First-principles data

compound & space group & case & functional & remark & result & measured \\
\hline
MgMnMo2N4 & P-3m1 & C substituting for N (next to 3 Mn and 3 Mo), 25% C & GGA-PBEsol & - & density of states within about 0.4 eV of the Fermi energy 0.329 states/eV per atom; spin polarization near E$_{F}$ -5.69 %; M$_{tot}$ per cell 1.925 Bohr magnetons; largest on-site spin moment 1.753 Bohr magnetons & - \\
graphite (C) & P63/mmc & sheet, 5 layers & r²SCAN+rVV10 & - & computed bandgap energy 0.00 eV & C (P63/mmc): band gap = 0.0 eV (film, 1 layer, electrical transport in field-effect transistors) \\
InF3 & R-3c & (11-20) surface, 5.4 Å film & r²SCAN+D4 & - & computed bandgap energy 4.26 eV & bulk InF3 (R-3c): band gap = 8.2 eV \\
(100)-oriented t-hafnium oxide surface & - & 3.6 Å thin film & r²SCAN & doubtful: it includes the strain energy of another functional's geometry & surface energy γ 1.14 J/m2 & - \\
W2MoTaN4 & P3m1 & (11-20) surface, 4.3 Å film & GGA-PBEsol & - & density of states within about 0.2 eV of the Fermi energy 0.584 states/eV per atom & - \\
GaAl$_{2}$PAs$_{2}$ & Cm, No. 8 & neutral P-on-Ga antisite, supercell size: 36 atoms & r²SCAN+D4 & - & computed largest spacing between adjacent energy levels near the Fermi level 0.773 eV; computed gap between the highest occupied and lowest unoccupied levels 0.297 eV & - \\
ordered W$_{0.5}$Mo$_{0.5}$O$_{2}$ & Cm, No. 8 & sheet, number of layers: 1 & PBE+D3(BJ) & - & E$_{vac}$ − E$_{VBM}$ 6.53 eV & - \\
tungsten carbide & P6$_{3}$mc, No. 186 & - & r²SCAN & - & E$_{f}$ 0.41 eV per atom & WC (hexagonal, P-6m2): formation enthalpy = -41 kJ/mol \\